Calculations on Mn2Fe3Al4 (C2/m, no. 12) with r²SCAN (remark: the magnetic order is undecided) yield a largest atomic magnetic moment of 3.35 μB, a net magnetization of 0.92 T, a magnitude of the spin polarisation of the Fermi-level density of states of 1 % and an E(lowest non-FM order) − E(FM) of -40 meV per magnetic atom.
Calculations on Mg11Mn2O13 (Immm, no. 71) with r2SCAN+U yield a largest atomic magnetic moment of 4.15 μB, a net magnetization of 0.00 T and an E(lowest non-FM order) − E(FM) of -51 meV per magnetic atom.
Calculations on Mn5SiB2 (I4/mcm) with r2SCAN+rVV10 yield a largest atomic magnetic moment of 2.35 μB, a net magnetization of 1.40 T, a magnitude of the spin polarisation of the Fermi-level density of states of 48 % and an E(lowest non-FM order) − E(FM) of 49 meV per magnetic atom. As measured, it has a saturation moment per atom of 0.7664 μB (polycrystal, 5 K, SQUID magnetometry).
With HSE06, we obtain for Li5Ni3Sn2O10 (P1, no. 1) a largest atomic magnetic moment of 1.69 μB, a net magnetization of 0.00 T and an E(lowest non-FM order) − E(FM) of -30 meV per magnetic atom.
Calculations on Al15Ge16VO48 (P312) with r²SCAN (remark: the magnetic order is undecided) yield a largest atomic magnetic moment of 1.49 μB, a net magnetization of 0.02 T and an E(lowest non-FM order) − E(FM) of 0.0 meV per magnetic atom.
Calculations on Ca5Dy3Mn3Ti5O24 (P1, no. 1) with HSE06 (remark: 4f moments left out) yield a largest atomic magnetic moment of 3.31 μB and a net magnetization of 0.31 T.
With r²SCAN, we obtain for CePd2Zn9 (I41/amd, no. 141) (remark: the magnetic order is undecided) a largest atomic magnetic moment of 0.99 μB, a net magnetization of 0.00 T, a magnitude of the spin polarisation of the Fermi-level density of states of 0.00 % and an E(lowest non-FM order) − E(FM) of -1 meV per magnetic atom.
With r2SCAN+U, we obtain for Ba7La16Cu4Pt4VO40 (C2, no. 5) (remark: the magnetic order is undecided) a largest atomic magnetic moment of 2.10 μB, a net magnetization of 0.01 T and an E(lowest non-FM order) − E(FM) of -15 meV per magnetic atom.
With r²SCAN, we obtain for Y3Te2 (R-3m, no. 166) a largest atomic magnetic moment of 0.19 μB, a net magnetization of 0.05 T, a magnitude of the spin polarisation of the Fermi-level density of states of 45 % and an E(lowest non-FM order) − E(FM) of 5 meV per magnetic atom.
With r²SCAN, we obtain for Fe3Al4 (I4/mmm, no. 139) (remark: the magnetic order is undecided) a largest atomic magnetic moment of 2.42 μB, a net magnetization of 0.55 T, a magnitude of the spin polarisation of the Fermi-level density of states of 14 % and an E(lowest non-FM order) − E(FM) of 2 meV per magnetic atom.
With r²SCAN, we obtain for Pt7MoN16 (R-3, no. 148) a largest atomic magnetic moment of 1.39 μB, a net magnetization of 0.12 T, a magnitude of the spin polarisation of the Fermi-level density of states of 57 % and an E(lowest non-FM order) − E(FM) of 37 meV per magnetic atom.
With r²SCAN, we obtain for GdZnGaGe2 (P3m1, no. 156) (remark: the magnetic order is undecided) a largest atomic magnetic moment of 7.03 μB, a net magnetization of 0.79 T, a magnitude of the spin polarisation of the Fermi-level density of states of 54 % and an E(lowest non-FM order) − E(FM) of 1 meV per magnetic atom.
Calculations on Hg3Cd8NbSe12 (P1, no. 1) with r2SCAN+rVV10 yield a largest atomic magnetic moment of 1.21 μB, a net magnetization of 0.00 T, a magnitude of the spin polarisation of the Fermi-level density of states of 0.00 % and an E(lowest non-FM order) − E(FM) of -5 meV per magnetic atom.
Calculations on rutile CrO2 (P42/mnm, no. 136) with r2SCAN+U yield a largest atomic magnetic moment of 1.91 μB, a net magnetization of 0.82 T, a magnitude of the spin polarisation of the Fermi-level density of states of 100 % and an E(lowest non-FM order) − E(FM) of 167.3 meV per magnetic atom. When CrO2 (P42/mnm) is measured, the saturation magnetisation is 0.647 T (298 K).
With r²SCAN, we obtain for SmMnO3 (Pnma) (remark: 4f moments left out) a largest atomic magnetic moment of 3.24 μB, a net magnetization of 0.00 T and an E(lowest non-FM order) − E(FM) of -6 meV per magnetic atom.
Calculations on Li3Ni2SbO6 (C2/m, no. 12) with r2SCAN+U yield a largest atomic magnetic moment of 1.69 μB, a net magnetization of 0.00 T and an E(lowest non-FM order) − E(FM) of -2 meV per magnetic atom. Measurements on it find an ordered moment of 1.62 μB (for Ni, at a low temperature, by neutron diffraction, on a powder).
Calculations on PuMnAl2 (Cmcm, no. 63) with r²SCAN yield a largest atomic magnetic moment of 4.46 μB, a net magnetization of 0.48 T and a magnitude of the spin polarisation of the Fermi-level density of states of 25 %.
Calculations on full-Heusler Co2CrAl with r²SCAN yield a largest atomic magnetic moment of 1.53 μB, a net magnetization of 0.77 T, a magnitude of the spin polarisation of the Fermi-level density of states of 97 % and an E(lowest non-FM order) − E(FM) of 33 meV per magnetic atom. When Co2CrAl (Fm-3m) is measured, the saturation moment per atom is 0.388 μB.
With r²SCAN, we obtain for Fe2Co3Ge (P-3m1, no. 164) a largest atomic magnetic moment of 3.14 μB, a net magnetization of 1.84 T, a magnitude of the spin polarisation of the Fermi-level density of states of 73 % and an E(lowest non-FM order) − E(FM) of 99 meV per magnetic atom.
With r²SCAN, we obtain for Co12Ni17 (I-43m, no. 217) a largest atomic magnetic moment of 2.00 μB, a net magnetization of 1.27 T, a magnitude of the spin polarisation of the Fermi-level density of states of 67 % and an E(lowest non-FM order) − E(FM) of 86 meV per magnetic atom.
Calculations on ScZrMnNi3 (R3m) with r²SCAN yield a largest atomic magnetic moment of 3.14 μB, a net magnetization of 0.42 T, a magnitude of the spin polarisation of the Fermi-level density of states of 2 % and an E(lowest non-FM order) − E(FM) of 62 meV per magnetic atom.
Calculations on La2Bi (I4/mmm) with r2SCAN+rVV10 yield a largest atomic magnetic moment of 0.24 μB, a net magnetization of 0.11 T, a magnitude of the spin polarisation of the Fermi-level density of states of 15 % and an E(lowest non-FM order) − E(FM) of 5 meV per magnetic atom.
With r²SCAN, we obtain for Sc16RuMo7O48 (Fmmm, no. 69) (remark: the magnetic order is undecided) a largest atomic magnetic moment of 1.09 μB, a net magnetization of 0.03 T and an E(lowest non-FM order) − E(FM) of 0.0 meV per magnetic atom.
Calculations on PuAgIn (P-6m2, no. 187) with r²SCAN (remark: the magnetic order is undecided) yield a largest atomic magnetic moment of 5.35 μB, a net magnetization of 0.00 T, a magnitude of the spin polarisation of the Fermi-level density of states of 0.00 % and an E(lowest non-FM order) − E(FM) of -2 meV per magnetic atom.